## cesium molybdenum fluoride (CsMoF3) [Pm-3m], on the lattice of CsMnF3
PBE results
computed band gap: 0.0 eV

## hafnium oxide (HfO2) [P4_2/nmc], +3% uniaxial strain along [001], other dimensions held
PBEsol results
computed band gap: 4.6 eV
observed: unstrained HfO2 (phase not stated): band gap 5.68 eV (approximate value)

## copper tungsten oxide (CuWO4) [P-1], +3% biaxial strain in the (010) plane
HSE06 results
computed band gap: 2.8 eV
observed: CuWO4 (P-1): optical gap 2.3 eV (from a fit that assumes an indirect gap, at room temperature, by optical absorption, on a single crystal)

## lead zirconium hafnium oxide (Pb3ZrHf2O9) [P4/mmm]
HSE06@PBE results
computed band gap: 3.5 eV